DFT results

## monoclinic TiAsSe [C2/m]
LDA results
DOS within ~0.4 eV of E_F: 0.233 states/eV per atom

## AgTi [P-6m2]
optB88-vdW results
atomic volume: 17.3 Å³/atom
measured: AgTi (P4/mmm): volume 17.17 Å³/atom (diffraction)

## delafossite copper indium oxide, +0.75% [11-20] uniaxial strain
AM05 results
E_strain: 0.365 meV/atom
σ (uniaxial, tension positive): 0.954 GPa

## monoclinic ordered PtTeS0.25Se0.75 [Cm]
TM results
computed bandgap energy: 0.00 eV

## tetragonal Al3CuTi2W2 [P4mm]
PBEsol results
elastic stiffness constant C33: 237.9 GPa
elastic stiffness constant C44: 66.77 GPa
ν_H: 0.353

## tetragonal Al2ZnPtLa [I4mm]
AM05+SOC results
computed bandgap energy: 0.00 eV

## monoclinic HgCu2GeTe2SSe [Cm]
HSE06 results
atomic volume: 25.3 Å³/atom

## trigonal Cd2SnSSe2 [P3m1]
PET-MAD-S 1.6 (machine-learned potential) results
Hill-averaged shear modulus G_H: 27.01 GPa
Young's modulus (Voigt–Reuss–Hill average): 70.85 GPa
elastic stiffness constant C11: 96.73 GPa
elastic stiffness constant C12: 45.05 GPa
elastic stiffness constant C13: 46.29 GPa
elastic stiffness constant C33: 94.84 GPa

## monoclinic GaAlIn4N6 [Pm], -1% [100] uniaxial strain
PBEsol results
remark: without LO-TO splitting
ω_max(Γ): 669 1/cm

## orthorhombic manganese aluminum [Cmcm]
LDA results
DOS within ~0.2 eV of E_F: 0.569 states/eV per atom
avg. Fermi velocity v_F: 3.648 10⁵ m/s
spin polarization P close to the Fermi level: -15.77 %
largest atomic spin magnetic moment: 2.523 μ_B
measured: MnAl (τ, P4/mmm): ordered moment 1.94 μB (for Mn)

## orthorhombic rubidium lead tribromide [Pnma]
MACE-MPA-0 (machine-learned potential) results
atomic volume: 38.6 Å³/atom

## Ba2MgS2Br2 [I4/mmm], -1% biaxial strain in the (100) plane
PBEsol results
atomic volume: 27.9 Å³/atom